DFT results

[PBE] O3-NaCoO2 in R-3m, No. 166: ρ = 4.90 g/cm³, energy relative to competing phases = -12 meV/atom, cohesive energy per atom = 4.39 eV/atom
[r2SCAN+D4] Si2H6IBr in P21: ρ = 2.41 g/cm³, energy relative to competing phases = 1 meV/atom
[HSE06] rhombohedral CaY2HfO6 in R3, No. 146: cell volume per atom = 13.9 Å³ per atom
[r²SCAN] orthorhombic V3AsN in Cmcm, No. 63: maximum on-site magnetic moment = 0.93 μ_B, μ_0M_s = 0.00 T, absolute DOS spin polarization at E_F = 0.0 %, energy of the lowest non-ferromagnetic order relative to the ferromagnetic state = -14.9 meV per magnetic atom
[r2SCAN+D3] PNH3Br3 in Cm: ΔE_f = -0.41 eV/atom
[vdW-DF3-opt2] tetragonal CaGa2S4 in I-4, No. 82: cell volume per atom = 22.4 Å³ per atom [expt.: CaGa2S4 (P21/c): volume = 22.55 Å³/atom (270 K, diffraction)]
[r²SCAN] monoclinic Li7Ge2AsO10 in C2/m, No. 12: magnetic moment = 0.00 μB/atom
[r2SCAN linear response, Monte Carlo] orthorhombic BaFe2O4 in Ama2, No. 40, transition: Néel: Néel temperature from linear-response theory = 1017 K [expt.: BaFe2O4 (orthorhombic, Cmc21): Néel temperature = 880 K]
[PBE] trigonal Li2BaTe2 in P-3m1, No. 164: cell volume per atom = 31.6 Å³ per atom
[r²SCAN] Fe5Pd3B in Pm: cell volume per atom = 12.6 Å³ per atom
[r²SCAN] cubic LiCuZnGa in F-43m, No. 216: energy relative to competing phases = 28 meV/atom, density of states at the Fermi energy = 0.21 per eV per atom
[r²SCAN] triclinic ZnP2O6 in P1, No. 1: ΔE_f = -2.18 eV/atom [expt.: ZnP2O6 (phase not stated): formation enthalpy = -497.9 kcal/mol, or -2.399 eV/atom (single crystal, 298.15 K)]